Ge1 Li1 P2 (I-42d, no. 122); DFT (r2SCAN); atomic volume: 20.7 Å^3/atom
Mg3GeSe4 (I-42m); rMS-RPBEl; formation enthalpy: -0.89 eV/atom
Cd2HgO3 (R-3m); mBEEF (remark: doubtful: it includes the strain energy of another functional's geometry); formation enthalpy: -0.94 eV/atom
C2 Ge1 Si2 Sn1 (P3m1, no. 156), applied [1-100]–[11-20] shear of +1.8%; MVS; DOS within ~0.2 eV of EF: 0.112 states/eV per atom
TaIrCo4 (F-43m); DFT (PBEsol); DOS within ~0.2 eV of EF: 1.627 states/eV per atom; spin polarisation near the Fermi level: -57.39 %; GH: 113.0 GPa; Young's modulus E in the Hill approximation: 295.1 GPa; elastic stiffness c11: 402.9 GPa; elastic stiffness c12: 179.0 GPa
ordered GaAs0.5P0.5 (Cm, no. 8); DFT (r2SCAN); average nearest-neighbor distance around As (CN = 4): 2.435 angstrom; average nearest-neighbor distance around P (CN = 4): 2.379 angstrom
Hf1 O4 Sn1 (Cmmm, no. 65), +1% isotropic strain within the (001) plane; SevenNet-0 (machine-learned potential); energy relative to the unstrained structure: 2.299 meV atom⁻¹; mean in-plane normal stress in the tension-positive convention: 2.857 GPa
MgCdO2 (Pmmn), on the lattice of MgZnO2; hybrid DFT (HSE06); calculated bandgap energy: 3.22 eV
Zr2AuC (R-3m); DFT (PBEsol); elastic-constant Debye temperature TD: 352.8 K
Cs2 S3 Si1 (C2/m, no. 12); hybrid DFT (HSE06); calculated bandgap energy: 4.05 eV
Ca2 S2 Te2 Th1 (Cmmm, no. 65); PBEsol+SOC (remark: doubtful: it includes the strain energy of another functional's geometry); formation enthalpy: -1.65 eV/atom
MgLu2GeO6 (R3), on the lattice of MgIn2GeO6; DFT (PBEsol); frequency of the lowest Γ-point optical mode (negative values denote imaginary frequencies): 126.4 cm-1; mean high-frequency relative permittivity: 4.152; directionally averaged long-wavelength refractive index: 2.038; refractive index difference ne − no: -0.032
Ni3 Sn1 (I4/mmm, no. 139); DFT (r2SCAN); in-plane ρ0 × λ (⊥ c): 12.77 10⁻¹⁶ Ω m²; ρλ along the c-axis: 6.085 10⁻¹⁶ Ω m²
Ag1 In1 Sn2 (P4/mmm, no. 123); PET-OMat-S (machine-learned potential); elastic stiffness c44: 21.39 GPa; polycrystalline Poisson's ratio ν (Hill average): 0.296; longitudinal wave velocity of the polycrystalline aggregate: 3.002 km/s; shear sound speed (polycrystalline): 1.617 km/s; elastic-constant Debye temperature TD: 184.0 K
Al3 In1 P3 Sb1 (P3m1, no. 156); MS2 (remark: doubtful: it includes the strain energy of another functional's geometry); formation enthalpy: -0.42 eV/atom
zincblende magnesium selenide (F-43m, no. 216); WC; calculated bandgap energy: 2.50 eV [measured: band gap 4.0 eV (zincblende)]
Cu2CdSiTeS3 (Cm); hybrid DFT (HSE06); formation enthalpy: -0.54 eV/atom
Sc3Bi2Se (Immm); PET-OMAD-S (machine-learned potential); bulk modulus: 69 GPa
scandium niobate (ScNbO4) (C2/m, no. 12); DFT-LDA (remark: doubtful: it includes the strain energy of another functional's geometry); formation enthalpy: -3.47 eV/atom
GeSi4 (Imma); GFN1-xTB (tight binding); atomic volume: 22.4 Å^3/atom
half-Heusler TaFeSb (F-43m); DFT (r2SCAN); calculated bandgap energy: 1.08 eV [measured: band gap 0.53 eV (room-temperature FTIR reflectance)]
Ga2Se2Te (R-3m), -0.5% biaxial strain in the (0001) plane; rVV10; frequency of the lowest Γ-point optical mode (negative values denote imaginary frequencies): -44.15 cm-1
Ag1 Al1 B4 (P6/mmm, no. 191); TM; atomic volume: 9.2 Å^3/atom
As1 Ga5 P1 Sb3 (Imm2, no. 44); PBE0; calculated smallest valence-to-conduction band gap at the same k-point: 1.482 eV